Computed values

Compound & Symmetry & System & Functional & Ionization energy [eV] & lab value \\
\hline
Sb$_2$S$_3$ & R$\bar{3}$m, no. 166 & 2D form, 3 layers & optB88-vdW & 5.77 & - \\
columbite-type SnO$_2$(0 0 1) surface & - & 10.5 Å film & DFT-PBEsol & 7.33 & SnO2 (rutile, P42/mnm): ionisation energy = 8.5 eV \\
Rb2SiBrI5 & I4mm & (100) surface, 15.8 Å film & HSE06@PBE & 6.30 & - \\
LaCuOSe(1 0 0) surface & P4/nmm, no. 129 & 8.1 Å film & DFT-HSE06 & 4.29 & - \\